Calculated properties

formula  space group  case  functional  volume [Å³ per atom]  measured
hexagonal Ba-Mg compound Ba<sub>5</sub>Mg  P-62m  -  HSE06 hybrid DFT  57.6  -
triclinic C<sub>3</sub>H<sub>6</sub>N<sub>8</sub>  P-1  -1% biaxial strain in the (001) plane  rVV10  8.3  unstrained C3H6N8 (P-1): volume = 8.57 Å³/atom (150 K, diffraction)
Cs3RbSe2  I-42d  -  r2SCAN meta-GGA  48.5  -
monoclinic indium gallium phosphide In<sub>2</sub>Ga<sub>3</sub>P<sub>5</sub>  Cm  -  r2SCAN meta-GGA  22.3  -